DFT results

Calculations on alpha-VIr (space group Cmmm) with MACE-MPA-0 (machine-learned potential) (remark: without LO-TO splitting) yield a highest zone-center phonon of 268 cm⁻¹. With DFT-PBEsol, we obtain for tetragonal Cu2PdCoN (space group P4/mmm) (-4.5% biaxial strain in (001), no Poisson relaxation) (remark: without LO-TO splitting) a highest zone-center phonon of 714 cm⁻¹. Calculations on orthorhombic PdNb (space group Pmma) (lattice parameters set to VPd values) with DFT (r2SCAN) yield a density of states within about 0.2 eV of the Fermi level of 0.743 states/eV per atom and a mean Fermi velocity of 4.606 10⁵ m/s. With DFT-PBEsol, we obtain for monoclinic Al3InP2Sb2 (space group Cm) (shear strain of +0.75% between the [010] and [001] directions) an energy relative to the unstrained cell of 0.142 meV/atom and a shear stress of 0.236 GPa. With DFT-PBEsol, we obtain for triclinic Al4Ag4S5O3 (space group P1) a mean electronic relative permittivity of 5.663 and a long-wavelength refractive index (mean over directions) of 2.380. Measurements on unstrained AuV3 (Pm-3m) find a volume of 15.57 Å³/atom (diffraction). Calculations on A15 AuV3 ((001) in-plane biaxial strain of -2.4%) with r²SCAN+SOC yield a volume of 13.7 Å³ per atom. With hybrid DFT (HSE06), we obtain for tetragonal Ga2CuAsTe2 (space group I-4m2) a calculated band gap of 0.85 eV. Calculations on monoclinic ordered Hf0.5Zr0.5S2 (space group C2/c) with r²SCAN+rVV10 yield a volume of 22.6 Å³ per atom.